DFT results

| Compound | Space group | Case | Method | Remark | Result | experiment |
|---|---|---|---|---|---|---|
| V3MoO6 | R3 | - | PBE | doubtful | net magnetization 0.31 μB/atom | - |
| ordered Mg₀.₅Zn₀.₅O(010) surface | Pmc2₁, orthorhombic | 22.4 Å slab | rigid-ion Morse (force field) | - | surface energy 1.22 J m⁻² | - |
| thallous oxide | R-3m, rhombohedral | sheet, 1 layer thick | PBEsol+D3(BJ) | - | E_vac − E_VBM 4.68 eV | - |
| ordered Cu₂Sb₀.₅As₀.₅ | P4mm, tetragonal | neutral Cu vacancy (next to 1 As, 4 Cu and 4 Sb), 24-atom cell, chemical potentials of the pure elements | PET-OMAD-S (machine-learned potential) | - | formation energy E_f 0.09 eV | - |
| 2H-ScCuO2 | P63/mmc | (11-20) surface, 4.9 Å film | PBE | - | theoretical band gap 1.99 eV | bulk ScCuO2 (3-layer polytype, R-3m): optical gap 3.88 eV (powder, UV-vis absorption spectra) |
| zinc germanium dinitride(11-20) surface | R3m, rhombohedral | 8.1 Å slab | PBE | - | theoretical lowest direct band-gap energy E_dir 0.425 eV | bulk ZnGeN2 (Pna21): band gap 3.2 eV |
| Sr₃Sn₂O₇ | Cmcm, orthorhombic | Sb substituting for Sn, 1/4 substitution | mBJ | - | theoretical largest energy gap near the Fermi level 2.809 eV; theoretical energy of the lowest unoccupied state relative to the highest occupied state 0.000 eV | - |
| ZrSiC2 | R3m | neutral C vacancy (next to 1 Si), under +3.6% of biaxial strain in the (0001) plane (on the ordered crystal's own axes), 28-atom cell, from the pure elements | PBEsol | - | formation energy E_f 1.14 eV | - |
| orthorhombic SrCuO₂(001) surface | - | 7.8 Å slab | PBEsol | - | nearest-neighbor distance averaged over all atoms 2.018 Å; extent of the slab's atomic coordinates along the surface normal 5.951 Å; minimum interatomic distance 1.856 Å | - |
| HfSnGe₂O₈ | Cm, monoclinic | - | PBE | - | bulk modulus B_0 162 GPa | - |
| Al3BP4 | P-43m | - | PBEsol | - | bulk modulus B_0 100 GPa | - |
| ordered W₀.₅Mo₀.₅Te₂ | Pm, monoclinic | Sb substituting for Te (site 4 of 8), 1/16 substitution | PBE | doubtful: the k-mesh, or the interpolation on it, may be too coarse | density of states within about 0.4 eV of the Fermi energy 0.327 states/eV per atom | - |
| Al4P2AsSb | Cm | - | PBE+D3(BJ) | doubtful: it includes the strain energy of another functional's geometry | ΔH_f -0.36 eV per atom | - |
| MoSeTe | P3m1, trigonal | - | LDA | - | theoretical largest energy gap near the Fermi level 0.244 eV; theoretical energy of the lowest unoccupied state relative to the highest occupied state 0.244 eV | - |
| Ca₃BN₃ | P4/mmm, tetragonal | neutral N vacancy (5-fold site), 28-atom cell, chemical potentials of the pure elements | SevenNet-0+D3(BJ) (machine-learned potential) | - | formation energy E_f 3.61 eV | - |
| beta-Sn | I41/amd | (110) surface, 8.2 Å film | LDA (VWN) | doubtful: it includes the strain energy of another functional's geometry | surface energy 0.74 J m⁻² | Sn (I41/amd): mean surface energy 0.685 J/m² (solid-vapour, at the melting point) |
| ordered Si₀.₅Sn₀.₅ | P-6m2, hexagonal | - | SevenNet-l3i5 (machine-learned potential) | - | atomic volume 28.2 A^3/atom | - |
| GeHfO4 | Cmmm | (100) surface, 13.1 Å film | HSE06@PBE | - | theoretical band gap 2.77 eV | - |
| TlAlBr₄ | C2/m, monoclinic | sheet, number of layers: 2 | rev-vdW-DF2 | - | nearest-neighbor distance averaged over all atoms 2.627 Å; height difference Δz between the highest and lowest atoms 8.809 Å; average layer spacing d_avg 5.680 Å | - |
| LiPS₃(110) surface | C2/m, monoclinic | 22.5 Å slab | MACE-MPA-0 (machine-learned potential) | - | surface energy 0.03 J m⁻² | - |
| RuNiSi2 | Pmn21 | (010) surface, 5.5 Å film | LAK | doubtful: it includes the strain energy of another functional's geometry | surface energy 2.63 J m⁻² | - |
| rutile titania(110) surface | - | 6.5 Å slab | PBE0+D3(BJ)-ATM | - | theoretical band gap 4.79 eV | bulk TiO2 (rutile, P42/mnm): band gap 3.0 eV (direct) |
| ZrSnGeSiO₈ | P-1, triclinic | - | rigid-ion Morse (force field) | - | shear modulus (VRH average) 131.3 GPa; polycrystalline Young's modulus (Hill) 336.2 GPa; highest phonon frequency at q = 0 for the cell used in the calculation 956.3 cm^-1 | - |
| ZrBeSi(11-20) surface | P6₃/mmc, hexagonal | 9.3 Å slab | revTPSS | - | vacuum work function 4.39 eV | - |